First-principles data

## NiHfGe2 in Pmn21
SevenNet-0 (machine-learned potential) results
volume: 16.3 Å³ per atom

## NbTiHf2N4 in Pmn21
optB88-vdW results
density of states within about 0.4 eV of the Fermi level: 0.367 states/eV per atom

## Hg5CdTe6 in C2
PBEsol results
remark: doubtful: it includes the strain energy of another functional's geometry
formation energy: -0.12 eV per atom

## V4AlS8 in F-43m
MACE-MPA-0 (machine-learned potential) results
volume: 17.5 Å³ per atom

## L12 Ni3Fe in Pm-3m, +0.5% uniaxial strain along [001]
LDA results
volume: 10.3 Å³ per atom
experimental value: unstrained Ni3Fe (Pm-3m): volume = 11.14 Å³/atom (diffraction)

## TaMoS2Te2 in P-6m2
LDA results
density of states within about 0.2 eV of the Fermi level: 0.636 states/eV per atom

## Cd2Mg2S3Se in Cmmm, +1% biaxial strain in the (010) plane
PBEsol+D3(BJ) results
remark: without LO-TO splitting
highest zone-center phonon frequency: 305 cm⁻¹

## SnGeF8 in C2/m
PBE+D3(BJ) results
remark: without LO-TO splitting
highest zone-center phonon frequency: 758 cm⁻¹

## ZnSiPSb in Pmm2
PBE results
remark: doubtful
density of states within about 0.2 eV of the Fermi level: 0.157 states/eV per atom

## PbFCl in F-43m
LDA results
volume: 21.8 Å³ per atom
experimental value: PbFCl (P4/nmm): volume = 20.32 Å³/atom (diffraction)

## Al2In2YN5 in Cm
RPBE results
hole mass (harmonic mean over directions): 1.550 m_e

## Al2CuAg in Pmm2
PBE results
bulk modulus: 99 GPa

## rhombohedral neodymium oxyfluoride in R-3m, -1.5% biaxial strain in the (0001) plane
PBEsol results
strain normal to the (0001) plane: 1.478 %

## AlBi3O6 in Cm
MACE-MPA-0 (machine-learned potential) results
lowest optical phonon at the zone centre (negative if imaginary): -130.4 cm⁻¹

## Ge2VSbTe5 in P3m1, -1.5% biaxial strain in the (0001) plane
rev-vdW-DF2 results
calculated band gap: 0.00 eV

## B3 aluminum phosphide
PET-MAD-S 1.6 (machine-learned potential) results
formation energy: -0.74 eV per atom
experimental value: formation enthalpy = -39.3 kcal/mol, or -0.852 eV/atom (298 K)

## Pb2SbNbO6 in Amm2, +2.4% biaxial strain in the (001) plane
r2SCAN results
mean electron effective mass: 0.72 electron masses

## Pd4GeSi in P-6m2
revPBE results
density of states within about 0.2 eV of the Fermi level: 0.507 states/eV per atom

## VTi3Si8 in Amm2
r2SCAN results
density of states within about 0.4 eV of the Fermi level: 0.344 states/eV per atom

## Si2CGe in R3m
PBEsol results
density of states within about 0.2 eV of the Fermi level: 0.139 states/eV per atom

## B2 ScZn in Pm-3m
PBEsol results
calculated band gap: 0.00 eV

## MoWGeSi3 in P4mm
LDA results
density of states within about 0.2 eV of the Fermi level: 0.100 states/eV per atom

## Ge6SSe2Te3 in C2/m
PBEsol results
volume: 23.1 Å³ per atom

## alpha-VSr2O4, +1.5% biaxial strain in the (110) plane
r2SCAN results
net magnetic moment: 0.14 μB per atom